First-principles data

PBEsol predicts that orthorhombic V4CuNi3 in Fmm2 has a calculated E_gap of 0.00 eV.

r2SCAN gives the (101) face of tetragonal Zr4CuAs in P4/mcc (film thickness 8.3 Å) a surface energy of 1.72 J/m2.

r2SCAN gives Hf4SeS in P-6m2 a length of lattice vector a of 3.410 Å and a c-axis lattice parameter of 11.98 Å.

HSE06 gives orthorhombic CsSr2SbO5 in Immm an optical absorption threshold at 10 per micron of 5.601 eV, a reflectivity R(λ = 589 nm) of 8.655 %, a n at 589 nm of 1.834, a k at 589 nm of 0.000, a n at 193 nm of 1.954 and a k at 193 nm of 0.406.

HLE16 predicts that the (100) face of orthorhombic KSnBr3 in Cmcm (film thickness 8.6 Å) has an electron affinity of 3.51 eV.

r2SCAN gives cubic MgHfRhGa in F-43m a DOS near E_F (about ±0.4 eV) of 0.422 states/eV per atom.

vdW-DF-C09 gives trigonal BaCoO2 in P3_121 a maximum local spin moment of 2.397 μ_B.

HSE06 gives monoclinic Sr2Ta2O7 in C2/m a calculated E_gap of 6.16 eV. When Sr2Ta2O7 (Cmcm) is measured, the band gap is 4.6 eV.

HSE06 gives nitrogen-site carbon (C(N)) (site 1 of 5) in monoclinic ordered Hf0.75Ti0.25N in C2/m (1 out of 24) a DOS near E_F (about ±0.4 eV) of 0.290 states/eV per atom.

PBEsol predicts that the (010) face of orthorhombic ordered W0.6Mo0.4 in Fmmm (film thickness 4.5 Å) has a surface energy of 3.27 J/m2.

HSE06 gives the (100) surface of BaRuZnP in P4/nmm (5.9 Å film) a calculated E_gap of 0.00 eV.

r2SCAN+rVV10 predicts that a neutral zirconium vacancy (V(Zr)) in orthorhombic ZrAgZnSn in Pmmm (32-atom supercell) has a DOS near E_F (about ±0.4 eV) of 0.404 states/eV per atom.

r2SCAN gives monoclinic ordered InGa0.5Al0.5Se3 in C2/c an average electron effective mass of 0.17 m₀.

HSE06 predicts that the (110) face of orthorhombic CaPd2Sb in Pnma (film thickness 7.8 Å) has a DOS near E_F (about ±0.2 eV) of 0.489 states/eV per atom.

HSE06 gives tetragonal Be4CdTe5 in I-4m2 a volume per atom of 24.6 Å³ per atom.

HSE06 predicts that the (10-10) face of rhombohedral GaBiTe2 in R-3m (film thickness 5.1 Å) has a calculated minimum vertical band gap of 0.404 eV.